Task: estimate the r²SCAN result for trigonal KCdZn2(BO3)2F [P-31c].
Answer: mean atomic volume 12.7 Å³/atom
In the lab, it shows a volume of 12.81 Å³/atom (295 K, diffraction).

Task: estimate the r2SCAN+U result for NaCoPaO4 [Imma].
Answer: mean atomic volume 14.1 Å³/atom

Task: estimate the r2SCAN+rVV10 result for monoclinic C15H10O6Zn [P2/c].
Answer: mean atomic volume 9.6 Å³/atom

Task: estimate the r²SCAN result for orthorhombic YCuZn4 [Pmma].
Answer: mean atomic volume 16.4 Å³/atom

Q: What does r²SCAN give for orthorhombic Y5Co2In4 [Pbam]?
A: The mean atomic volume is 23.6 Å³/atom.

Task: estimate the r²SCAN result for tetragonal FePt4ZnGa2 [P4/mmm].
Answer: mean atomic volume 14.4 Å³/atom

Q: What does r²SCAN give for monoclinic MgP4O11 [P21/c]?
A: The mean atomic volume is 13.0 Å³/atom.
When MgP4O11 (P21/c) is measured, the volume is 12.92 Å³/atom (diffraction).

Q: What does r2SCAN+rVV10 give for monoclinic Cs2WS4 [P21/m]?
A: The mean atomic volume is 33.3 Å³/atom.
Measurements on Cs2WS4 (Pnma) find a volume of 33.20 Å³/atom (170 K, diffraction).

Task: estimate the r²SCAN result for tetragonal RbH2PO4 [I-42d].
Answer: mean atomic volume 13.0 Å³/atom
As measured, RbH2PO4 (Fdd2) has a volume of 13.04 Å³/atom (diffraction).

Task: estimate the r2SCAN+rVV10 result for monoclinic Ba4SI4 [C2/m].
Answer: mean atomic volume 41.7 Å³/atom

Task: estimate the r²SCAN result for tetragonal Sr2Pd3GaSb4 [P-4m2].
Answer: mean atomic volume 24.1 Å³/atom

Q: What does r²SCAN give for hexagonal CaPt2Al3 [P6/mmm]?
A: The mean atomic volume is 17.8 Å³/atom.

Task: estimate the r2SCAN+rVV10 result for monoclinic Ba2SnAs2 [P21/c].
Answer: mean atomic volume 33.2 Å³/atom

Q: What does r2SCAN+rVV10 give for monoclinic ZnAl2Br8 [C2/m]?
A: The mean atomic volume is 30.1 Å³/atom.

Q: What does r²SCAN give for orthorhombic ZnScAlO4 [Imma]?
A: The mean atomic volume is 10.6 Å³/atom.

Task: estimate the r2SCAN+U result for tetragonal Cr4WF12 [I4/mmm].
Answer: mean atomic volume 15.0 Å³/atom